| Formula | Space group | Case | experiment | Functional | Remark | Result |
|---|---|---|---|---|---|---|
| LiTiRhPb | F-43m, #216 | under 10 GPa | - | r2SCAN meta-GGA | - | wavenumber of the lowest-lying optical phonon at the Brillouin zone centre (negative if imaginary) 183.8 1/cm; average high-frequency dielectric constant 20.05; n<sub>avg</sub> (long-wavelength limit, mean over directions) 4.477; birefringence (n<sub>e</sub> − n<sub>o</sub>) 0.000 |
| Ti2RuAl3 | P3m1 | - | - | PET-OMAD-S (machine-learned potential) | doubtful: the cell is unstable against strain in DFT | incompressibility 116 GPa |
| Sr<sub>2</sub>ZrTiN<sub>4</sub> | P4mm, #99 | - | - | r2SCAN meta-GGA | - | theoretical density 4.891 g/cc; average nearest-neighbor distance 2.121 Å; unit-cell edge length a 3.958 Å; unit-cell parameter c 8.028 Å; mean first-shell distance at the Sr site 3.013 Å |
| Ni<sub>2</sub>PdO<sub>4</sub> | Cmmm, #65 | - | - | HSE06 hybrid DFT | not the ground state | cell volume per atom 10.7 A^3/atom |
| Mg<sub>2</sub>GeO<sub>4</sub> (magnesium orthogermanate) | Imma, #74 | - | Mg2GeO4 (spinel, Fd-3m): optical gap = 5.1 eV (film, spectroscopic ellipsometry) | sX-LDA | - | calculated bandgap 4.71 eV |
| ScSbO3 | C2/m | - | - | r2SCAN meta-GGA | - | harmonic average of the effective mass of holes over crystal directions 1.326 mₑ |
| HfTiO<sub>4</sub> (hafnium titanate) | P2<sub>1</sub>/m, #11 | - | - | GGA-PBEsol | - | θ<sub>D</sub> from the mean sound velocity 445.5 K |
| Ga5N2As2Sb | R3m | +1% biaxial strain in the (0001) plane | - | HSE12s | - | ΔE vs. the undeformed cell 2.090 meV per atom; mean biaxial stress (tension positive) 1.726 GPa |
| FeO (ferrous oxide) | Cmc2<sub>1</sub>, #36 | in the unit cell of MnO | - | OFR2 | - | net magnetic moment μ 0.00 Bohr magnetons per atom |
| Sc<sub>4</sub>YN<sub>5</sub> | Immm, #71 | - | - | GGA-PBEsol | without LO-TO splitting | top zone-centre optical mode 630 1/cm |
| TiSiC2 | P3m1 | - | - | DFT-LDA | doubtful | CBM effective mass 0.24 mₑ |
| Ga<sub>2</sub>AlPSb<sub>2</sub> | P3m1, #156 | +0.75% [1-100] uniaxial strain | - | r2SCAN meta-GGA | - | average transverse strain -0.171 % |
| TaNi<sub>6</sub>Sn | P4/mmm, #123 | - | - | MS0 | doubtful: it includes the strain energy of another functional's geometry | formation energy -0.25 eV atom⁻¹ |
| SrNiAuCd | R3m, #160 | +4.5% biaxial strain parallel to (11-20), zero out-of-plane strain | - | TASK | - | mean density of states in a window of roughly ±0.2 eV centred on E<sub>F</sub> 0.397 states/eV per atom; mean Fermi velocity ⟨v<sub>F</sub>⟩ 6.001 10⁵ m/s |
| Mg<sub>3</sub>InGe<sub>8</sub> | R-3m, #166 | - | - | GGA-PBEsol | - | cell volume per atom 21.4 A^3/atom |
| CuAu-ordered CuInS2 | P-4m2 | - | CuInS2 (I-42d): formation enthalpy = -221.7 kJ/mol | r2SCAN+D3(BJ) | - | formation energy -0.69 eV atom⁻¹ |
| MgPbTi<sub>2</sub>O<sub>6</sub> | Pmm2, #25 | - | - | r2SCAN meta-GGA | - | formation energy -2.81 eV atom⁻¹ |
| In<sub>6</sub>PAs<sub>5</sub> | C222, #21 | - | - | GGA-PBEsol | without LO-TO splitting | top zone-centre optical mode 301 1/cm |
| Rb<sub>2</sub>GaScO<sub>4</sub> | P2/m, #10 | - | - | r2SCAN meta-GGA | - | harmonic average of the effective mass of holes over crystal directions 1.282 mₑ |
| InAl<sub>2</sub>As<sub>3</sub> | P3m1, #156 | - | - | LDA (VWN) | - | calculated E<sub>g</sub> (direct) 0.638 eV |
| RuAl (ruthenium monoaluminide) | I4<sub>1</sub>/amd, #141 | in the unit cell of RuPt | unstrained RuAl (Pm-3m): band gap = 0 eV (metallic, no gap) | WC | - | calculated bandgap 0.00 eV |
| PdCuGa<sub>2</sub> | Fm-3m, #225 | - | - | vdW-DF2 | - | formation energy -0.10 eV atom⁻¹ |
| Ti<sub>3</sub>RePd<sub>2</sub> | P4/mmm, #123 | in the unit cell of Ti<sub>3</sub>ReNi<sub>2</sub> | - | PBEsol+SOC | - | calculated bandgap 0.00 eV |
| La<sub>2</sub>CuGaAl<sub>6</sub> | P4mm, #99 | - | - | GGA-PBEsol | - | incompressibility 82 GPa |